Computed values

According to GLLB-SC, a nanosheet of SnGeSSe (+2% uniaxial strain along a shortest lattice vector, other dimensions held) has a hole effective mass (harmonic mean over directions) of 0.224 m₀. According to DFT-LDA, orthorhombic ScB₆N₇ in Fmm2, orthorhombic has a CBM effective mass of 0.67 m₀. At the DFT (PBE) level, rhombohedral Ag₂HN in R3m, rhombohedral shows a softest optical mode frequency at q = 0 (negative if unstable) of -417.0 cm-1. At the PET-OMAD-S (machine-learned potential) level, rhombohedral B₂NP in R3m, rhombohedral (-1.6% biaxial strain in the (0001) plane) shows an E(ε) − E(0) of 6.568 meV atom⁻¹ and an average in-plane normal stress (+ tensile, − compressive) of -7.758 GPa. At the DFT-LDA level, monoclinic YInGa₄Al₂N₈ in Pm, monoclinic (+1.2% uniaxial strain along [100]) shows a calculated band-gap energy of 1.50 eV. According to DFT (PBE), tetragonal BeZnSe₂ in I4̄2d, tetragonal has a V/N of 20.3 A^3/atom. According to DFT (PBE), CsPbI₂Br perovskite in P4/mmm, tetragonal (remark: doubtful: it includes the strain energy of another functional's geometry) has a ΔE_f of -1.21 eV atom⁻¹. According to r2SCAN meta-GGA, B32 LiCd has a density of states within about 0.2 eV of the Fermi energy of 0.322 states/eV per atom and a Fermi velocity averaged over the Fermi surface of 10.72 10⁵ m/s. At the PET-OMat-S (machine-learned potential) level, monoclinic YInAl₂N₄ in Cm, monoclinic (remark: without LO-TO splitting) shows a highest optical phonon frequency at Γ of 650 cm-1. At the rigid-ion Morse (force field) level, tetragonal Ca₂ZrTiO₆ in P4/mmm, tetragonal shows a compression modulus of 181 GPa. At the DFT (PBEsol) level, rhombohedral InB₄As₅ in R3m, rhombohedral shows a density of 5.434 g/cm3, an avg. NN distance r_NN of 2.123 angstrom, an a of 3.320 angstrom, a unit-cell parameter c of 51.15 angstrom and a mean bond length between the In site and its 4 nearest neighbours of 3.190 angstrom. According to r2SCAN meta-GGA, LaIr3 in R-3m (at 12 GPa) has a V/N of 17.6 A^3/atom. According to EAM (force field), C14 Laves phase TiFe2 in P63/mmc (-1.6% biaxial strain in the (0001) plane) has a V/N of 13.0 A^3/atom. Experiment gives unstrained TiFe2 (P63/mmc) a volume of 12.89 Å³/atom (diffraction). At the MACE-MPA-0 (machine-learned potential) level, rhombohedral Bi₂CoAlO₆ in R3, rhombohedral shows a V/N of 12.2 A^3/atom. According to DFT (PBEsol), trigonal PbCdTe₂ in P3m1, trigonal (remark: without LO-TO splitting) has a highest optical phonon frequency at Γ of 149 cm-1. According to DFT (PBEsol), TaNbP2 in Cm (+0.8% biaxial strain in the (010) plane) has an a of 11.87 angstrom, a b-axis lattice constant of 3.289 angstrom, a unit-cell parameter c of 10.04 angstrom, a density of 8.896 g/cm3, an avg. NN distance r_NN of 2.523 angstrom and a min. Ta–1NN distance of 2.519 angstrom.